InSbSe3 (space group R3m); PBE+D3(BJ); electron effective mass: 0.20 electron masses
CoNiSbI (space group P3m1); PBEsol; volume: 17.6 Å³ per atom
Ti<sub>3</sub>NbAl<sub>2</sub>C<sub>2</sub> (space group P3m1), neutral aluminum-on-carbon antisite defect (Al<sub>C</sub>) (next to 3 Nb and 3 Ti), 32-atom cell, μ<sub>i</sub> = μ<sub>i</sub>(pure element); PET-OMAD-S (machine-learned potential); formation energy: 5.92 eV
ordered Mg<sub>0.5</sub>Zn<sub>0.5</sub>O (space group R-3m), neutral magnesium monovacancy (V<sub>Mg</sub>), 28-atom supercell; PBE; largest spin moment on one atom: 0.192 μB
Cd2SnO4 (space group Pbam), (010) surface, 5.1 Å film; PBE; mean distance to the nearest neighbour: 2.106 Å; distance between the film's outermost nuclei: 3.512 Å; shortest distance between two atoms: 2.073 Å
MoSi2-type FeAl2 (space group I4/mmm), (100) surface, 5.9 Å film; MEAM (force field); surface energy: 1.52 J/m²
maslovite (PtBiTe), (001) surface plane, d<sub>slab</sub> = 10.1 Å; PBE; mean distance to the nearest neighbour: 2.729 Å; distance between the film's outermost nuclei: 8.438 Å; shortest distance between two atoms: 2.688 Å
ordered HfTe<sub>1.5</sub>S<sub>1.5</sub>, neutral tellurium-on-sulfur antisite defect (Te<sub>S</sub>) (site 1 of 3) in a sheet, supercell of 32 atoms at an in-plane biaxial strain of +1%, chemical potentials of the pure elements; r2SCAN; formation energy: 0.53 eV
ordered In<sub>0.5</sub>Al<sub>0.25</sub>Ga<sub>0.25</sub>P<sub>0.25</sub>As<sub>0.75</sub> (space group Pmm2); PET-OMat-S (machine-learned potential); transverse speed of sound in a polycrystal: 2.613 km/s; elastic Debye temperature: 293.1 K
YScInN<sub>3</sub> (space group P3m1), (11-20) surface plane, d<sub>slab</sub> = 10.0 Å; PBE0; computed band gap: 2.60 eV
TaNbN2 (space group P-6m2); LDA; formation energy: -1.58 eV per atom
MgCd<sub>4</sub>HgS<sub>6</sub> (space group Cm); SevenNet-0 (machine-learned potential); formation energy: -0.68 eV per atom
Pd<sub>2</sub>AgSn<sub>2</sub> (space group P3m1), (11-20) surface plane, d<sub>slab</sub> = 4.4 Å; PBE; work function: 4.53 eV
titanium(II) sulfide (TiS), (10-10)-oriented slab, ~8 Å thick, outermost S replaced by Se; r2SCAN; density of states within about 0.2 eV of the Fermi level: 0.510 states/eV per atom; spin polarisation near the Fermi level: 58.73 %; largest spin moment on one atom: 0.732 μB
Ni<sub>3</sub>Ag<sub>3</sub>Sn<sub>2</sub> (space group P-4m2); SevenNet-l3i5 (machine-learned potential) (remark: doubtful: it relaxed to a cell whose proportions differ from the given one's by over 8%); shear modulus (Hill average): 24.23 GPa; Young's modulus (Hill average): 68.13 GPa; elastic constant C11: 153.7 GPa; elastic constant C12: 103.6 GPa; elastic constant C13: 110.8 GPa; elastic constant C33: 131.5 GPa
ordered GaTe<sub>0.25</sub>Se<sub>0.25</sub>S<sub>0.5</sub>, two-dimensional (2D) nanosheet; PBE (remark: doubtful); ionization energy: 5.38 eV
ordered W<sub>0.75</sub>Mo<sub>0.25</sub>S<sub>1.5</sub>Se<sub>0.5</sub> (space group Cm), two-dimensional (2D) nanosheet, 1-layer; PBE+D3(BJ); formation energy: -0.77 eV per atom
ScTlS<sub>2</sub> (space group P6<sub>3</sub>/mmc); LDA; computed widest gap near the Fermi level: 0.783 eV; computed gap between filled and empty levels: 0.783 eV; vs expt.: band gap 1.51 eV (optical)
Ga<sub>3</sub>P<sub>2</sub>As (space group P3m1); PBEsol; lattice constant a: 3.896 Å; lattice constant c: 9.546 Å; density: 4.580 g/cm³; mean distance to the nearest neighbour: 2.367 Å; shortest distance between two atoms: 2.352 Å
ordered ZrS<sub>0.5</sub>Se<sub>1.5</sub> (space group Cm), two-dimensional (2D) nanosheet, 1-layer; rev-vdW-DF2; ionization energy: 5.85 eV
TiSi<sub>4</sub>C<sub>5</sub> (space group R3m), neutral native carbon interstitial (C<sub>i</sub>), 40-atom cell, μ<sub>i</sub> = μ<sub>i</sub>(pure element); PBEsol; formation energy: 1.48 eV
3C-gallium(III) phosphide, (110) surface plane, d<sub>slab</sub> = 11.5 Å; PBEsol; surface energy: 0.89 J/m²; vs expt.: surface energy 1.9 J/m² (zinc-blende, (110) face)
ZB indium(III) phosphide, (110) surface plane, d<sub>slab</sub> = 8.3 Å; HSE06@PBE; computed band gap: 1.96 eV; vs expt.: bulk InP (F-43m): band gap 1.35 eV (300 K)
TaSe2 (space group P63/mmc), neutral O interstitial, 24-atom cell, Se-rich; PBE+D3(BJ); formation energy: -1.31 eV